Computed values

DFT (LDA) predicts that ilmenite-type calcium stannate (remark: doubtful: it includes the strain energy of another functional's geometry) has an E_form of -2.6 eV atom⁻¹.
PBE0 gives ordered Mg0.75Zn0.25Te [P-43m] a theoretical largest energy gap near the Fermi level of 3.506 eV and a theoretical ε(lowest unoccupied) − ε(highest occupied) of 3.506 eV.
DFT-PBEsol predicts that Al substituting for Cd in CsCdBr3 [P63/mmc] (1 in 6) has a theoretical largest energy gap near the Fermi level of 2.813 eV and a theoretical ε(lowest unoccupied) − ε(highest occupied) of 0.000 eV. When undoped CsCdBr3 (P63/mmc) is measured, the optical gap is 4.1 eV (experimental value quoted from earlier work).
DFT-PBE gives a neutral H interstitial in In [Fm-3m] (27-atom cell, from the pure elements) a formation enthalpy of 0.8 eV.
r²SCAN+D3(BJ) gives the (001) face of Al (aluminum) (6.0 Å thick layer) an electron work function of 4.4 eV. When the (001) surface of Al (Fm-3m) is measured, the work function is 4.41 eV (fcc, (001) face).
r²SCAN+D3(BJ) predicts that VMo3S8 [Pm] has an average volume per atom of 18 Å3/atom.
r²SCAN+rVV10 predicts that a nanosheet of Bi2Sb2S3Te3 [Cm] (2L) has a theoretical VBM–CBM gap of 0.6 eV.
DFT-HSE06 gives a neutral silicon-on-germanium antisite defect (SiGe) (site 3 of 5) in Ge5Si [Cm] (+1.5% biaxial strain in the (11-20) plane (cubic {110}), 24-atom supercell) (remark: doubtful: the step to a band edge, which was taken from another method's bands, may not hold here) a theoretical largest energy gap near the Fermi level of 0.428 eV and a theoretical ε(lowest unoccupied) − ε(highest occupied) of 0.428 eV.
DFT-PBE predicts that a neutral As interstitial in In2Ga2AlAs5 [Cm] (30-atom cell) has a maximum displacement of a host atom from its unrelaxed position of 1.128 Å.
PET-OMat-S (machine-learned potential) predicts that fluorite-type nickel disilicide(111) (15.6 Å thick layer) has a surface energy γ of 1.1 J m-2.
DFT-PBE predicts that hcp lead(0001) (17.5 Å thick layer) has an electron work function of 3.8 eV. When Pb (Fm-3m) is measured, the work function is 3.97 eV (photoelectric).
HSE06@PBE predicts that InGa2N3(100) [Cmc21] (5.0 Å thick layer) has an EA of 4.5 eV.
DFT-r2SCAN predicts that MoSn3O8 [Cmmm] has a near-Fermi-level density of states (DOS, window half-width ≈ 0.4 eV) of 0.115 states/eV per atom, a spin polarization near EF of 82.23 % and a highest spin magnetic moment among all atomic sites of 1.019 μB.
DFT-PBEsol predicts that RhCo(10-10) [P63/mmc] (6.8 Å thick layer) has a total magnetic moment per atom of 1.2 Bohr magnetons per atom.
DFT-PBEsol gives NaCl-type lithium bromide(001) (13.5 Å thick layer) an IP of 6.6 eV.
DFT-PBEsol predicts that titanium substituting for lutetium (TiLu) in LuH3O3 [P63] (substitution level 1/4) has a lattice constant a of 6.281 Å, a unit-cell parameter c of 3.255 Å, an average distance from the impurity site to the 15 nearest atoms of 2.352 Å and a per-atom volume change ΔV/V0 of -0.653 %.